DFT results

We ran DFT-PBEsol on Ga substituting for Si (next to 2 Al, 2 Si and 8 Ti) in Ti4AlSi3 (I4/mmm) (1 in 12) and found that its lattice parameter along the a axis is 5.455 Å, its c lattice constant is 7.743 Å, its average nearest-neighbor distance at the 12-coordinate dopant site is 2.752 Å and its relative change in volume per atom is 0.473 %.
When a Sn dopant on a Mo site in titanium molybdenum nitride (TiMoN2) (P-6m2, No. 187) (25% Sn substitution) is calculated with DFT-r2SCAN, the lattice parameter along the a axis is 3.658 Å, the c lattice constant is 4.286 Å, the average nearest-neighbor distance at the 5-coordinate dopant site is 2.080 Å and the relative change in volume per atom is 3.603 %.
We ran DFT-PBE on a 2D sheet of molybdenum rhenium sulfide (Mo3ReS8) and found that its lattice parameter along the a axis is 6.333 Å, its cell length b is 11.08 Å, its average nearest-neighbour interatomic distance is 2.402 Å, its vertical height h between the lowest and highest atoms is 3.254 Å and its mean bond length at the Mo site for 6-fold coordination is 2.416 Å.
Experimentally, V2O3 (R-3c) has a = 4.952, c = 14.002 Å (diffraction at ambient pressure). When karelianite (divanadium trioxide) is calculated with DFT-PBEsol, the lattice parameter along the a axis is 4.781 Å and the c lattice constant is 14.24 Å.
When Al substituting for Si (site 4 of 5) in Ge3Si5 (Pm) (1 in 20) is calculated with DFT-PBEsol, the lattice parameter along the a axis is 6.781 Å, the cell length b is 3.924 Å, the c lattice constant is 6.804 Å, the average nearest-neighbor distance at the 4-coordinate dopant site is 2.448 Å and the relative change in volume per atom is 0.848 %.
When an In dopant on a Ge site in GeSi2N4 (Imma, No. 74) (site fraction 1/4) is calculated with DFT-PBE, the lattice parameter along the a axis is 5.694 Å, the cell length b is 5.691 Å, the c lattice constant is 8.049 Å, the average nearest-neighbor distance at the 6-coordinate dopant site is 2.136 Å and the relative change in volume per atom is 3.217 %.
In experiments on CaGe2O5 (P-1), c = 6.862 Å (powder X-ray diffraction, on the paper's own axes). In experiments on CaGe2O5 (phase not stated), the density is 4.86 g/cm³. When triclinic CaGe2O5 is calculated with DFT-r2SCAN, the lattice parameter along the a axis is 5.431 Å, the cell length b is 5.550 Å, the c lattice constant is 6.891 Å, the ρ_calc is 4.823 g cm⁻³, the average nearest-neighbour interatomic distance is 1.841 Å and the mean bond length at the Ca site for 8-fold coordination is 2.486 Å.
We ran PBE+D3(BJ) on TiSn2Se6 (C2/m) and found that its lattice parameter along the a axis is 19.83 Å, its cell length b is 3.725 Å, its c lattice constant is 5.831 Å, its ρ_calc is 5.853 g cm⁻³, its average nearest-neighbour interatomic distance is 2.637 Å and its angle β between the conventional lattice vectors a and c is 90.71 deg.
We ran DFT-PBE on Ga5AlAsSb5 (Cm, No. 8) and found that its lattice parameter along the a axis is 16.12 Å, its cell length b is 4.337 Å, its c lattice constant is 10.35 Å and its angle β between the conventional lattice vectors a and c is 105.9 deg.
When P substituting for N in NbW2C2N (P3m1) (1 in 4) is calculated with DFT (LDA), the lattice parameter along the a axis is 2.938 Å, the c lattice constant is 8.613 Å, the average nearest-neighbor distance at the 6-coordinate dopant site is 2.320 Å and the relative change in volume per atom is 3.795 %.
Measurements on Cs2SiF6 (Fm-3m) find a = 8.88 Å (K2PtCl6 type). When cesium silicofluoride (Fm-3m, No. 225) is calculated with DFT-r2SCAN, the lattice parameter along the a axis is 8.866 Å, the ρ_calc is 3.888 g cm⁻³, the average nearest-neighbour interatomic distance is 2.031 Å and the average distance from F to the nearest atom is 1.704 Å.
We ran PBE+D3(BJ) on a P dopant on a S site (site 2 of 4) in ordered W0.75Mo0.25S2 (Pmm2, No. 25) (site fraction 1/16) and found that its lattice parameter along the a axis is 3.164 Å, its cell length b is 11.93 Å, its c lattice constant is 5.480 Å, its average nearest-neighbor distance at the 3-coordinate dopant site is 2.417 Å and its relative change in volume per atom is -0.870 %.